ScAg2In (Fm-3m) | r²SCAN+rVV10 | average volume per atom: 18.8 Å3/atom [experimental value: volume = 18.97 Å³/atom (diffraction)]
Cr5Te4Se4 (C2/m, no. 12) | r²SCAN | average volume per atom: 23.4 Å3/atom
Nb5S2 (I4/mmm, no. 139) | r²SCAN | average volume per atom: 17.5 Å3/atom
beta-zinc(II) oxalate | r²SCAN | average volume per atom: 10.4 Å3/atom
BiSn2Cd2P3 (C2, no. 5) | r²SCAN+rVV10 | average volume per atom: 27.7 Å3/atom
Mg2BN2Br (C2/c) | HSE | average volume per atom: 15.4 Å3/atom
CuNi12Mn3 (P4/mmm, no. 123) | r²SCAN | average volume per atom: 11.0 Å3/atom
Hf3SiN2 (P6_3/mmc, no. 194) | GGA-PBEsol | average volume per atom: 13.4 Å3/atom
Ga2Pd9Ta (P4/mmm, no. 123) | r²SCAN | average volume per atom: 14.9 Å3/atom
AlCdSbTe (R3m, no. 160) | r²SCAN+rVV10 | average volume per atom: 32.5 Å3/atom
SnHf3O8 (P-1, no. 2) | HSEsol | average volume per atom: 11.4 Å3/atom
AgCeP4O12 (P2_1/c, no. 14) | r²SCAN+U | average volume per atom: 13.4 Å3/atom
Nb5N6 (P6_3/mcm, no. 193) | GGA-PBEsol | average volume per atom: 10.9 Å3/atom [experimental value: volume = 11.02 Å³/atom (diffraction)]
Nb3O (R-3c, no. 167) | r²SCAN | average volume per atom: 14.9 Å3/atom
Ca2CdP2 (Cmc21) | r²SCAN+rVV10 | average volume per atom: 23.4 Å3/atom [experimental value: volume = 23.95 Å³/atom (296 K, diffraction)]
rutile hafnium(IV) oxide | r²SCAN+rVV10 | average volume per atom: 12.5 Å3/atom [experimental value: HfO2 (P21/c): volume = 11.53 Å³/atom (diffraction)]
Sn16Zn8Cd7RhSb32 (P-4, no. 81) | r²SCAN+rVV10 | average volume per atom: 32.4 Å3/atom
chalcopyrite cadmium silicon diarsenide | r²SCANh | average volume per atom: 23.8 Å3/atom
GaBi2Se4 (R-3m, no. 166) | optB88-vdW | average volume per atom: 27.2 Å3/atom
Al3Hf5C (P6_3/mcm, no. 193) | r²SCAN+rVV10 | average volume per atom: 17.9 Å3/atom
Sn3CuBa (I4mm, no. 107) | r²SCAN+rVV10 | average volume per atom: 26.4 Å3/atom
dirubidium chromate (Pnma, no. 62) | r²SCAN | average volume per atom: 18.5 Å3/atom [experimental value: volume = 18.61 Å³/atom (diffraction)]
Hf7Ba16GeO32 (P4/mmm, no. 123) | r²SCAN | average volume per atom: 16.5 Å3/atom
CdAg2SiSe4 (Pmn2_1, no. 31) | HSE | average volume per atom: 25.9 Å3/atom